Calculated properties

At the HISS+SOC level, BaAgIn6 (space group P4/mmm) (remark: doubtful: the k-mesh, or the interpolation on it, may be too coarse) shows an electronic DOS in a window of about ±0.2 eV centered on the Fermi energy of 0.292 states/eV per atom.
According to optB86b-vdW, MgPb2Zn2S5 (space group R3m) (remark: doubtful: it includes the strain energy of another functional's geometry) has a ΔH_f of -0.81 eV per atom.
According to GW (G0W0 from r2SCAN), BaYSe2F (space group P4/mmm) ((001) in-plane biaxial strain of -1%) has a theoretical band gap of 2.99 eV.
At the HSE level, V2Al3 (space group C2/m) (uniaxial strain ε = +1% along [001]) shows an electronic DOS in a window of about ±0.2 eV centered on the Fermi energy of 0.222 states/eV per atom, an E_strain of 0.880 meV atom⁻¹ and a uniaxial stress σ (positive in tension) of 2.048 GPa.
According to r²SCAN, Dy2AsO2 (space group I4/mmm) has a V/N of 18.1 Å3/atom.
According to r²SCAN, CdCuVO4 (space group Cm) has an electronic DOS in a window of about ±0.2 eV centered on the Fermi energy of 0.400 states/eV per atom, a spin polarization P close to the Fermi level of 51.12 % and a largest single-site spin moment (m_max) of 0.548 μB.
At the r²SCAN level, half-Heusler TaFeSb (space group F-43m) shows a lowest optical-branch frequency at the BZ center (negative for an imaginary mode) of 181.9 1/cm, an average κ_L at 300 K of 30.84 W/(m K) and an average lattice thermal conductivity of the isotopically pure crystal at 300 K of 31.14 W/(m K). When it is measured, the thermal conductivity is 8.8 W/(m K) (polycrystal, 295 K, laser flash).
According to DFT-LDA, PtRhCuAl3 (space group I4/mmm) (remark: doubtful: the cell and its end members may not have kept one structure) has an enthalpy of mixing ΔH_mix from the P4/mmm end members Rh2CuAl3 and Pt2CuAl3 of 10.28 meV atom⁻¹.
According to WC, Ti2Au2C (space group R-3m) has an electronic DOS in a window of about ±0.2 eV centered on the Fermi energy of 0.461 states/eV per atom.
According to r²SCAN, Sr2SnPbSi (space group Pm) has a V/N of 31.2 Å3/atom.
According to GGA-PBEsol, Rh4Pt (space group I4/m) has an elastic stiffness constant C33 of 457.0 GPa, an elastic stiffness constant C44 of 194.0 GPa, a Voigt-Reuss-Hill Poisson ratio ν_VRH of 0.270, a longitudinal wave speed c_L in a polycrystal of 5.908 km/s, a transverse acoustic velocity v_T in polycrystalline form of 3.318 km/s and a θ_D from elastic constants of 458.3 K.
According to DD-r2SCANH, ordered InP0.8As0.2 (space group I-4m2) has a theoretical band gap of 1.20 eV.
According to PBEsol+D3(BJ), BaHfSb2O8 (space group P-3m1) (remark: without LO-TO splitting) has a highest phonon wavenumber at q = 0 (without LO–TO splitting) of 923 1/cm.
At the GGA-PBEsol level, ScPtAs (space group F-43m) shows a ΔH_f of -1.14 eV per atom.
According to GGA-PBEsol, CsIrSe2 (space group R3m) (remark: without LO-TO splitting) has a highest phonon wavenumber at q = 0 (without LO–TO splitting) of 217 1/cm.
At the GGA-PBEsol level, ordered In0.125Ga0.375Al0.5N (space group R3m) shows a theoretical lowest direct band-gap energy E_dir of 1.246 eV.